First-principles data

InAl4Sb2As3 (space group I-4m2); LDA; Debye characteristic temperature from elastic data: 314.4 K
tungsten disilicide (space group Pnma, orthorhombic); PBEsol; average volume per atom: 14.0 Å³/atom; vs measured: WSi2 (I4/mmm): volume = 13.48 Å³/atom (diffraction)
C₂SiTi (space group P6₃mc, hexagonal); r²SCAN; cell parameter a: 3.184 angstrom; c lattice constant: 10.68 angstrom; theoretical density: 3.544 g/cm3; average nearest-neighbor distance: 1.931 angstrom; shortest Ti–neighbor distance in the first coordination shell: 1.999 angstrom; maximum first-shell Ti–neighbour separation r_max: 2.079 angstrom
Zr-V-Ir compound Zr₃V₃Ir₂ (space group Pmm2, orthorhombic); HSE06; DOS near EF (about ±0.2 eV): 0.728 states/eV per atom
iridium indium bismuth oxide (IrIn₂BiO₈) (space group Cmmm, orthorhombic), -1.6% biaxial strain in the (001) plane; PBEsol; total magnetic moment per atom: 0.12 μB per atom
FeSi-type chromium monosilicide; MS2 (remark: doubtful: it includes the strain energy of another functional's geometry); E_form: -0.06 eV per atom; vs measured: formation enthalpy = -60.4 kJ/mol (298 K)
Ba₃O₂P₂Se₆ (space group P3̄m1, trigonal); MACE-MPA-0 (machine-learned potential); elastic stiffness constant C11: 28.41 GPa; elastic stiffness constant C12: 27.97 GPa; elastic stiffness constant C13: 22.69 GPa; elastic stiffness constant C33: 72.29 GPa; elastic stiffness constant C44: 11.90 GPa
tin silicide (SnSi₃) (space group P3m1, trigonal); r²SCAN; average volume per atom: 23.4 Å³/atom